Computed values

## Pb3Sn2SeTe4 in R-3m, rhombohedral
MACE-MPA-0 (machine-learned potential) results
K_0: 38 GPa

## CdHg2S3 in I-4m2
PET-OMAD-S (machine-learned potential) results
remark: without LO-TO splitting
highest-frequency Γ mode without LO–TO splitting: 272 1/cm

## Sn2Zn2Se3Te in Cm, monoclinic
LDA results
remark: doubtful: the gap is so narrow that the bands may be inverted
m_e*: 0.21 m_e

## NaRbBi2S4 in C2, monoclinic
r2SCAN results
average volume per atom: 29.5 Å³ per atom

## Ce3GaN in Pm-3m, cubic
PBEsol results
remark: without LO-TO splitting
highest-frequency Γ mode without LO–TO splitting: 417 1/cm

## In5Ga2As3Bi4 in R3m, rhombohedral
AM05 results
DOS near E_F (about ±0.4 eV): 0.135 states/eV per atom

## RuAgZn2 in P4/mmm, tetragonal
PBEsol results
room-temperature resistivity: 6.2 μΩ cm

## AuGaS2 in R-3m, rhombohedral
r2SCAN+rVV10 results
average volume per atom: 19.8 Å³ per atom

## CaMn3O6 in R3, rhombohedral
PBEsol results
remark: without LO-TO splitting
highest-frequency Γ mode without LO–TO splitting: 632 1/cm

## Zr2GaC in R3m, rhombohedral
r2SCAN results
average volume per atom: 17.0 Å³ per atom

## Ti4TaCu3 in P4/mmm, tetragonal
MACE-MPA-0 (machine-learned potential) results
E_form: -0.04 eV atom⁻¹

## NbPt2 in I4/mmm
rMS-RPBEl results
average volume per atom: 16.0 Å³ per atom
experiment: NbPt2 (Immm): volume = 15.60 Å³/atom (diffraction)

## Na2CdSnSe2S2 in C2
PBEsol results
average volume per atom: 27.9 Å³ per atom

## Mn3FeNi2 in P4/mmm, -3% biaxial strain in the (110) plane
MEAM (force field) results
E_strained − E_unstrained: 21.33 meV atom⁻¹
mean in-plane stress (negative in compression): -10.12 GPa

## scandium disilicide (ScSi2) in Cmcm, orthorhombic
r2SCAN+SOC results
average volume per atom: 16.8 Å³ per atom
experiment: ScSi2 (P6/mmm): volume = 15.02 Å³/atom (diffraction)

## In2AgZn in Pm, monoclinic
r2SCAN results
average volume per atom: 20.9 Å³ per atom

## LaBiAl2O6 in Imm2
SevenNet-0 (machine-learned potential) results
E_form: -2.72 eV atom⁻¹

## W3Cr5 in P4/mmm, tetragonal, on the lattice of V3Cr5
r2SCAN results
lowest zone-centre optic mode frequency (negative when imaginary): 83.90 1/cm

## Cs3CuF6 in P-1, at 2 GPa
HSE06 results
net magnetization: 0.20 μ_B/atom

## MnCo in P-6m2
MEAM (force field) results
average volume per atom: 11.5 Å³ per atom

## NaSrZnBi in F-43m, cubic
PBEsol results
average volume per atom: 28.6 Å³ per atom

## Ta2TiAlN2 in P4/nmm
HSE06 results
computed bandgap: 0.00 eV

## Cr2InGaO8 in Imm2, orthorhombic
r2SCAN results
remark: without LO-TO splitting
highest-frequency Γ mode without LO–TO splitting: 752 1/cm

## Cd2BN2Cl in C2/c, monoclinic
r2SCAN-L results
average volume per atom: 17.5 Å³ per atom